Calculated properties

Crystal, Space group, Case, Theory, Remark, Atomic volume [Å^3/atom], experimental value
Sr3CaS4, Cmmm, -, HSE06 hybrid DFT, -, 26.5, -
BaTe, P63/mmc, at 1.5 GPa, DFT (PBEsol), -, 40.5, BaTe (Fm-3m) at ambient pressure: volume = 42.62 Å³/atom (diffraction)
monoclinic SrMgAg₂In₂, "C2/m, monoclinic", -, SOGGA, -, 23.9, -
ScIrFeGa, F-43m, -, MACE-MPA-0 (machine-learned potential), -, 14.8, -
trigonal Ni₉GaGe₂, "P3̄m1, trigonal", -, r2SCAN+rVV10, -, 10.9, -
tetragonal CdPb₄SSe₄, "I4̄m2, tetragonal", -, r2SCAN meta-GGA, -, 36.7, -
orthorhombic SnCSi, "Imm2, orthorhombic", -, SevenNet-l3i5 (machine-learned potential), -, 17.3, -
β-cristobalite SiO₂, "I4̄2d, tetragonal", (110) plane strained biaxially by +4.5%, r2SCAN+D3(BJ), -, 15.7, unstrained SiO2 (P3121): volume = 12.58 Å³/atom (diffraction)
trigonal Al₂TaC₃, "P3̄m1, trigonal", -, MS0, -, 10.2, -
Li2TlP, Fm-3m, -, MACE-MPA-0 (machine-learned potential), -, 18.2, -
CsAt, Pm-3m, -, r2SCAN+D3(BJ)-ATM, -, 51.2, -
trigonal NbW₃CN₃, "P3m1, trigonal", -, HSE06 hybrid DFT, -, 10.3, -
rhombohedral ordered Mg₀.₂Cd₀.₄Hg₀.₄Te, "R3m, rhombohedral", -, PET-OMat-S (machine-learned potential), -, 36.2, -
rhombohedral ordered AgIn₁.₅Al₁.₅, "R32, rhombohedral", -, DFT-LDA, -, 19.2, -
Ti3W2V, P4/mmm, -, DFT-LDA, not the ground state; doubtful, 14.8, -
tetragonal Ba₂OTe, "P4/nmm, tetragonal", -, DFT (PBEsol), -, 30.9, "volume = 31.49 Å³/atom (200 K, diffraction)"
tetragonal Ag₂HgSnSe₄, "I4̄2m, tetragonal", -, SevenNet-l3i5 (machine-learned potential), -, 29.3, Ag2HgSnSe4 (Pmn21): volume = 27.13 Å³/atom (diffraction)
Mg4TeO7, R3, -, DFT (PBEsol), -, 12.1, -
K2YO6I, Fm-3m, -, vdW-DF-cx, -, 14.3, -
tetragonal Ta₄NiAl, "I422, tetragonal", -, r2SCAN+rVV10, -, 16.1, -
rhombohedral ordered W₀.₅Mo₀.₅O₃, "R3m, rhombohedral", +2% strain applied along the [0001] axis, AM05, -, 14.1, -
orthorhombic NbCrMo, "Imma, orthorhombic", -, DFT-LDA, -, 14.9, -
B2 NiAl, Pm-3m, -1% uniaxial strain along [110], HSE06 hybrid DFT, -, 11.7, unstrained NiAl (Pm-3m): volume = 11.96 Å³/atom (diffraction)
monoclinic InAl₆Sb₃As₄, "C2/m, monoclinic", under an applied pressure of 8 GPa, DFT (PBEsol), -, 19.0, -
Zn2Cd2SeS2Te, Cm, -, PET-OMat-S (machine-learned potential), -, 26.3, -
rhombohedral ordered Mg₀.₄Hg₀.₆Se₀.₆Te₀.₄, "R3m, rhombohedral", (0001) plane strained biaxially by -1.5%, DFT (PBEsol), -, 29.6, -
Na2Li2ZrO4, C2/m, -, r2SCAN meta-GGA, -, 12.0, -
cubic ZrIrBi, "F4̄3m, cubic", -, DFT-LDA, -, 21.3, -
orthorhombic Al₂B₃As₃Sb₂, "Imm2, orthorhombic", under an applied pressure of 8 GPa, DFT (PBEsol), -, 17.3, -
cubic NbIrCu₄, "F4̄3m, cubic", -, r2SCAN+SOC, -, 12.6, -
trigonal H₂Hg₂O₃, "P3̄m1, trigonal", -, HSE06+D3(BJ), -, 11.6, -
orthorhombic Pt₂CuAl, "Cmmm, orthorhombic", -, r2SCAN meta-GGA, -, 13.8, -